## cubic barium stannate (Pm-3m, #221), at 12 GPa
PET-OMat-S (machine-learned potential) results
bulk modulus: 189 GPa
lab value: BaSnO3 (cubic perovskite, Pm-3m): bulk modulus 178 GPa (powder, high-pressure x-ray diffraction)

## brookite TiO2 (Pbca), +3.6% shear strain between [001] and [100]
rigid-ion Morse (force field) results
energy relative to the unstrained cell: 5.068 meV/atom
shear stress: 4.155 GPa

## monoclinic IrRu3 (C2/m, #12)
PBEsol+DMFT results
largest lasting moment of a d shell in the paramagnet: 0.122 μB
largest instantaneous moment of a d shell: 1.589 μB
mass enhancement of the quasiparticles: 1.172

## TaTi5Co2 (P-4m2)
DFT-PBEsol results
density: 7.700 g/cm³
mean distance to the nearest neighbour: 2.504 Å
lattice constant a: 4.841 Å
lattice constant c: 4.952 Å
mean distance from the Co site to its 12 nearest neighbours: 2.727 Å